How well do first-principles methods describe C10H8N2O2S (P-1)?

Volume: calculated: SevenNet-l3i5+D3(BJ) (machine-learned potential) 10.33 Å³/atom; r2SCAN+D3(BJ) 9.999 Å³/atom; r2SCAN+rVV10 10.03 Å³/atom; rVV10 10.21 Å³/atom; HSE06+D3(BJ) 10.43 Å³/atom | measured: 10.55 Å³/atom (100 K, diffraction)